Calculated properties

Task: estimate the PBE result for BiSH (#129).
Answer: calculated energy gap 0.4 eV

Task: estimate the PBE result for LiInSnSb2 (P-4m2).
Answer: calculated energy gap 0.0 eV

Q: What does PET-OMAD-S (machine-learned potential) give for a freestanding sheet of TaSnTe4 (biaxially strained in plane by +1%) (remark: without LO-TO splitting)?
A: The highest optical phonon frequency at Γ is 179 cm⁻¹.

Q: What does HSE06@PBE give for BaSrHfZrO6 (#131)?
A: The calculated energy gap is 5.3 eV.

Task: estimate the PET-OMAD-S+D3(BJ) (machine-learned potential) result for Ge2SiN4 (#9).
Answer: average volume per atom 11 Å³ per atom

Q: What does TPSS give for GeSi13 (R3m)?
A: The directionally averaged hole effective mass (harmonic mean) is 0.235 m_e.

Task: estimate the LDA result for AsS (#225).
Answer: E_form 0.0 eV per atom
Experimentally, AsS (P21/c) has a formation enthalpy of -34.5 kJ/mol, or -0.179 eV per atom (at 298 K, by fluorine bomb calorimetry).

Q: What does PBEsol give for As2Sb2Se3Te3 (#12)?
A: The E_form is -0.1 eV per atom.